First-principles data

ReB3 (R-3m, no. 166) by DFT-r2SCAN -> volume per atom 9.1 Å3/atom
VMo (Pm-3m, no. 221) by rSCAN -> volume per atom 14.3 Å3/atom
Mn2B (I4/mcm) by DFT-HSE06 -> volume per atom 8.3 Å3/atom; vs lab value: volume = 9.29 Å³/atom (diffraction)
Ta3Pt (Pm-3n) by TM -> volume per atom 17.1 Å3/atom
LuScSi2O7 (C2, no. 5) by BEEF-vdW -> volume per atom 12.4 Å3/atom
cubic perovskite SrSiO3, +1.5% uniaxial strain along [110] by TM -> volume per atom 10.0 Å3/atom; vs lab value: unstrained SrSiO3 (C2/c): volume = 14.87 Å³/atom (293 K, diffraction)
rutile SnO2, -1.5% uniaxial strain along [110] by DFT-PBEsol -> volume per atom 12.1 Å3/atom; vs lab value: unstrained SnO2 (P42/mnm): volume = 11.97 Å³/atom (diffraction)
Ba2CdO3 (P-3m1) by DFT-r2SCAN -> volume per atom 18.1 Å3/atom